| formula | space group | system | functional | remark | result | measured |
|---|---|---|---|---|---|---|
| La2Y3Pt2 | P-1 | - | PET-OMat-S (machine-learned potential) | - | volume 28.5 Å³/atom | - |
| HfO7Si2Sn | C2, monoclinic | - | HSE06 | - | lattice constant a 7.015 Å; lattice constant b 8.720 Å; lattice constant c 4.663 Å; β of the conventional cell 100.7 ° | - |
| Sn3Si2 | Imm2 | - | r2SCAN | - | volume 28.3 Å³/atom | - |
| Al2SiZr | I4/mmm, tetragonal | (100) slab, 7.7 Å thin film | r2SCAN | - | calculated band gap 0.00 eV | - |
| Ag2PdO2 | C2/m | - | HSE06 | - | volume 13.8 Å³/atom | Ag2PdO2 (Immm): volume 13.56 Å³/atom (diffraction) |
| Fe2PtNi4 | Cm | (010) surface, 6.4 Å film | PBEsol | - | surface energy 2.52 J/m2 | - |
| Be12Mo | I4/mmm, tetragonal | neutral beryllium monovacancy (14-fold site), in the molybdenum-rich limit, using a cell of 52 atoms | r2SCAN | - | defect formation energy 1.36 eV | - |
| Ge3Si5 | I-42m | - | HSE06 | - | calculated widest gap near the Fermi level 1.109 eV; calculated gap between filled and empty levels 1.109 eV | - |
| Sr2CuO3 (distrontium cuprate) | Immm, orthorhombic | substitutional bismuth impurity at the copper site, 1/5 substitution | r2SCAN | doubtful: the average over energy may be far from the value at the Fermi level itself, and can even change the other way | density of states within about 0.4 eV of the Fermi level 0.151 states/eV per atom | - |
| N5Nb3Ti2 | C2/m, monoclinic | (001) slab, 9.7 Å thin film | r²SCAN+SOC | - | density of states within about 0.2 eV of the Fermi level 0.366 states/eV per atom | - |
| In2Pd9Y | P4/mmm, tetragonal | neutral yttrium on the indium site, 24-atom supercell, referenced to the pure elements | PET-OMat-S (machine-learned potential) | - | defect formation energy -1.59 eV | - |
| Mo2SSe3 | - | substitutional tellurium impurity at the selenium site (site 2 of 3) in a sheet, 1/18 substitution | OFR2 | doubtful | electron affinity 4.18 eV | - |
| Mn5Ta4Ti | P4/mmm, tetragonal | - | HISS | - | calculated band gap 0.00 eV | - |
| SSeTeZn3 | Imm2, orthorhombic | - | PBEsol | without LO-TO splitting | top optical phonon 279 cm-1 | - |
| CHf2Se MAX phase | - | (11-20) slab, 5.1 Å thin film | r2SCAN | doubtful | density of states within about 0.2 eV of the Fermi level 0.599 states/eV per atom | - |
| Ag4As2Ba | P42/mnm, tetragonal | - | HSE06 | doubtful: it includes the strain energy of another functional's geometry | energy of formation -0.41 eV/atom | - |
| Tl2LaInO4 | P2/m | - | MACE-MPA-0 (machine-learned potential) | - | volume 18.0 Å³/atom | - |
| Sc6SnZn5 | Cmmm, orthorhombic | (010) slab, 7.1 Å thin film | HSE06 | - | work function 3.91 eV | - |
| Al3Ga7 | C2/m, monoclinic | (110) slab, 7.7 Å thin film | r²SCAN+D4 | - | density of states within about 0.2 eV of the Fermi level 0.332 states/eV per atom | - |
| Al3MnNi2 | P4/mmm, tetragonal | - | PBEsol | - | lattice constant a 2.800 Å; lattice constant c 9.195 Å; density 5.836 g/cm³; mean distance to the nearest neighbour 2.488 Å; shortest distance between two atoms 2.471 Å | - |
| CrMoN4Ta2 | P-6m2, hexagonal | (11-20) slab, 5.7 Å thin film | PET-OMat-S (machine-learned potential) | - | surface energy 1.84 J/m2 | - |
| Mg2N4SiTi | Pmn21, orthorhombic | substitutional phosphorus impurity at the nitrogen site (site 1 of 3), 1/16 substitution | HSE06 | - | lattice constant a 6.409 Å; lattice constant b 5.785 Å; lattice constant c 5.113 Å; mean distance from the doped site to its 4 nearest neighbours 2.288 Å; change in volume per atom 3.777 % | - |
| Ca2Sr5 | C2/c, monoclinic | (001) slab, 10.6 Å thin film | PBEsol | doubtful | density of states within about 0.2 eV of the Fermi level 1.491 states/eV per atom | - |
| AlCdCuS3 | Cm, monoclinic | neutral sulfur monovacancy (next to 2 Al, 1 Cd and 1 Cu), 36-atom supercell, referenced to the pure elements | optB88-vdW | doubtful: it includes the strain energy of another functional's geometry | defect formation energy 3.51 eV | - |